1. NaLi₅Zn₆V₅SbO₂₄ in P1: PBEsol E_f -2.04 eV/atom
2. Na₃Cu₃P₂ in R-3m: r2SCAN E_f -0.41 eV/atom
3. SrIrO₄ in I4₁/a: r2SCAN maximum local moment m_max 0.31 Bohr magnetons, μ_0M_s 0.00 T, energetic preference for ferromagnetism over the lowest-lying alternative ordering -13 meV per magnetic atom
4. LiCoV₄O₈ in R3m: r2SCAN bulk modulus K 179 GPa
5. ReIr₃Pt₂ in P2/m: r2SCAN total magnetic moment per atom 0.00 μB per atom
6. Cu₃VTe₄ in P-42m: HSE06 calculated electronic band gap 0.44 eV
7. Zr₂Cu₂As₃(0001) surface in R-3m, sites: 1: RPA, on RPBE's structures ΔE_ads of OH at the RPA level 1.07 eV
8. Mo3Al2C in P4132: PBEsol volume per atom 13.2 A^3/atom
9. K2Na13 in P42/mnm: r2SCAN ρ_calc 0.99 g/cm³, formation energy with respect to competing phases 20 meV atom⁻¹, cohesive energy per atom 1.03 eV/atom, DOS(EF) 0.47 per eV per atom
10. AsF₅ in P6₃/mmc: rev-vdW-DF2 volume per atom 15.1 A^3/atom; vs experiment: volume = 15.42 Å³/atom (diffraction)
11. Ca2GdTaO6 in P21: HSE06 calculated electronic band gap 6.10 eV
12. NiTi₇V₇O₂₄(PO₄) in P1: r2SCAN+U maximum local moment m_max 1.67 Bohr magnetons, μ_0M_s 0.00 T, energetic preference for ferromagnetism over the lowest-lying alternative ordering -7 meV per magnetic atom
13. TaW8Pt in P4/nmm: r2SCAN bulk modulus K 302 GPa
14. Ca₂₇Po₂S₂₅ in Immm: HSE06 calculated electronic band gap 2.61 eV
15. Cs₂Cd₆S₇(210) surface in P-42₁m: r2SCAN+rVV10 surface energy γ 0.52 J/m^2
16. Tl2Si2O7 in C2/m: r2SCAN+rVV10 shear elastic modulus 45 GPa, Young's modulus of elasticity 122 GPa
17. RbLa₇Al₄Si₄As₂Te₂ in R-3m: r2SCAN+rVV10 E_f -1.12 eV/atom
18. CuInI₂(103) surface in I-42d: r2SCAN+rVV10 surface energy γ 0.20 J/m^2
19. SrAuAl in P-6m2: r2SCAN total magnetic moment per atom 0.00 μB per atom
20. Bi2Sn2O7 in Cc: r2SCAN shear elastic modulus 61 GPa, Young's modulus of elasticity 156 GPa
21. V₂O₅ in Pnma: r2SCAN E_f -2.43 eV/atom; vs experiment: V2O5 (Pmmn): formation enthalpy = -1551 kJ/mol (powder, 298 K, standard enthalpy quoted from the CRC Handbook)
22. Pb4O2(SO4)(OH)2 in P-1: HSE06 calculated minimum direct band gap 4.04 eV, calculated band gap with SOC 3.60 eV
23. SrLuGaSiO₆ in P2₁/c: r2SCAN total magnetic moment per atom 0.00 μB per atom
24. Ba₂SrLa₅Ga₁₂ in Pmm2: r2SCAN+rVV10 shear elastic modulus 32 GPa, Young's modulus of elasticity 76 GPa
25. CaRh₃Ga₂(11-21) surface in P6/mmm: PBEsol work function Φ 4.36 eV
26. YThO3I in P4/nmm: r2SCAN bulk modulus K 44 GPa
27. Th3Co11B4 in P6/mmm: r2SCAN E_f -0.27 eV/atom
28. FeNiIn in F-43m: r2SCAN ρ_calc 7.77 g/cm³, formation energy with respect to competing phases 311 meV atom⁻¹, cohesive energy per atom 3.75 eV/atom, DOS(EF) 0.24 per eV per atom
29. V₃Ag(001) surface in P4/nmm: r2SCAN work function Φ 3.94 eV
30. La₅Os₂Si₂Sb₂O₃Br in Amm2: r2SCAN+rVV10 calculated electronic band gap 0.00 eV
31. YNi₃P₃(105) surface in I4/mmm, spin-unpolarized: PBEsol work function Φ 4.50 eV
32. K₄Ba(CN₂)₂S in I4/mmm: r2SCAN shear elastic modulus 25 GPa, Young's modulus of elasticity 63 GPa